First-principles data

[HSE06] trigonal VNb₃C₂N₂ (space group P3m1, No. 156): stiffness matrix element C33 = 845.1 GPa, stiffness matrix element C44 = 120.7 GPa, isotropic Poisson ratio (VRH) = 0.271, longitudinal sound velocity vl (polycrystalline) = 8.477 km s⁻¹, speed of sound (shear waves, polycrystal) = 4.752 km s⁻¹, θD from the mean sound velocity = 720.3 K
[r²SCAN] Heusler TiRu₂Si, uniaxially strained by +1% along [110]: crystallographic density Dx = 8.658 g/cm3, mean distance to the closest neighbouring atom = 2.575 Å, minimum first-shell coordination distance d_min of Ru = 2.575 Å, distance from Ru to its farthest first-shell neighbor = 2.600 Å, average transverse strain = -0.267 %
[rev-vdW-DF2] CS2 (space group P42/mnm), at 2 GPa: mean atomic volume = 22.1 Å3/atom
[DD-r²SCANH] C12H8AgN5O3 (space group C2), at 3 GPa: calculated min. direct gap = 4.528 eV
[LDA] C7H3ClN2O2 (space group P-1), at 3 GPa (remark: doubtful): mh* (harmonic average over directions) = 2.832 m₀
[LDA] Hf6CoTe2 (space group P-62m), on the lattice of Hf6CoSe2: density of states within about 0.2 eV of the Fermi energy = 0.487 states/eV per atom
[SevenNet-0 (machine-learned potential)] tetragonal Li₃PuO₄ (space group I4/mmm, No. 139): mean atomic volume = 10.3 Å3/atom
[SevenNet-l3i5 (machine-learned potential)] α-UH₂O₄: mean atomic volume = 11.0 Å3/atom [expt.: UH2O4 (Pbca): volume 12.59 Å³/atom (diffraction)]
[HISS] PtRhNiAl3 (space group P4mm): calculated electronic band gap = 0.00 eV
[r²SCAN] tetragonal PZO (PbZrO₃) (space group I4/m, No. 87), under 5 GPa: mean atomic volume = 15.5 Å3/atom [expt.: PbZrO3 (Pbam) at ambient pressure: volume 14.27 Å³/atom (100 K, diffraction)]
[optB88-vdW] rhombohedral Mo₃W₃Si₂ (space group R32, No. 155): density of states within about 0.2 eV of the Fermi energy = 0.453 states/eV per atom
[r²SCAN] Ru6Cu2IrCo6 (space group Cm), +1.6% uniaxial strain along [001] (remark: not the ground state; doubtful: two programs disagree under PBEsol): magnetization M = 1.14 μ_B/atom
[r²SCANh] NaBi2NbSe6 (space group C2/m) (remark: doubtful): calculated electronic band gap = 0.73 eV
[LDA] cubic NaLaTa₂O₆ (space group Fm3̄m, No. 225): density of states within about 0.2 eV of the Fermi energy = 0.290 states/eV per atom
[HSEsol] trigonal Sn₅S₆Te₄ (space group P3m1, No. 156): calculated electronic band gap = 0.00 eV
[SevenNet-0+D3(BJ) (machine-learned potential)] monoclinic C₂₆H₁₆Se₂ (space group P2/c, No. 13) (remark: doubtful: it relaxed to a cell whose proportions differ from the given one's by over 8%): Hill shear modulus = 2.79 GPa, VRH Young's modulus = 7.48 GPa, isotropic Poisson ratio (VRH) = 0.342
[vdW-DF] monoclinic PdHBr₆ (space group C2/m, No. 12): mean atomic volume = 29.5 Å3/atom
[r²SCAN] Cr7Pb (space group I4/mmm) (remark: doubtful: it relaxed to a cell whose proportions differ from the given one's by over 8%): bulk elastic modulus = 89 GPa
[GW (G₀W₀@PBEsol)] orthorhombic Ga₂AlPAs₂ (space group Imm2, No. 44), -3% (010) biaxial strain, out-of-plane dimension fixed: calculated electronic band gap = 1.54 eV
[PET-OMat-S (machine-learned potential)] orthorhombic TiCo₂CuAl₂ (space group Amm2, No. 38): enthalpy of formation = -0.43 eV per atom
[r²SCAN] trigonal Rh₅Co (space group P3̄m1, No. 164), (0001) in-plane biaxial strain of +0.5% (remark: doubtful): mean atomic volume = 13.5 Å3/atom
[GGA-PBEsol] Na2H4InO4Cl (space group P4/nmm): static k value = 9.0
[r²SCAN] hexagonal MgTi₂B₆ (space group P6/mmm, No. 191): density of states within about 0.2 eV of the Fermi energy = 0.195 states/eV per atom
[HSE06] orthorhombic LaInHgS₃ (space group Cmcm, No. 63), uniaxially strained by -1% along [100]: calculated electronic band gap = 1.26 eV
[PET-MAD-S 1.6 (machine-learned potential)] trigonal Cs₂YScSe₄ (space group P3̄m1, No. 164), (112̄0) in-plane biaxial strain of +3.6%: energy difference ΔE with respect to the unstrained lattice = 20.23 meV per atom, average of the two in-plane principal stresses (tension taken as positive) = 2.732 GPa
[HSE06] tetragonal Co₂RhAl (space group P4/mmm, No. 123) (remark: without LO-TO splitting): highest phonon wavenumber at q = 0 (without LO–TO splitting) = 311 cm⁻¹
[revTPSS] tetragonal La₂NiSnO₆ (space group P4/mmm, No. 123): density of states within about 0.2 eV of the Fermi energy = 0.097 states/eV per atom, spin polarisation near the Fermi level = -49.83 %
[GFN1-xTB (tight binding)] In2Ga3As5 (space group Cm) (remark: without LO-TO splitting): highest phonon wavenumber at q = 0 (without LO–TO splitting) = 258 cm⁻¹ [expt.: In0.4Ga0.6As (alloy, F-43m): highest zone-centre phonon 260 cm⁻¹ (far-infrared reflectivity)]
[GGA-PBEsol] orthorhombic LiGaSnSe₄ (space group Ama2, No. 40): enthalpy of formation = -0.56 eV per atom
[GGA-PBEsol] tetragonal CrRu₆Sn (space group P4/mmm, No. 123): enthalpy of formation = 0.14 eV per atom
[AM05] tetragonal Ba₄ZnO₅ (space group I4, No. 79) (remark: doubtful: it includes the strain energy of another functional's geometry): enthalpy of formation = -2.28 eV per atom
[r²SCAN] trigonal Ni₈AuInSn₂ (space group P3m1, No. 156), under 4 GPa: density of states within about 0.4 eV of the Fermi energy = 0.785 states/eV per atom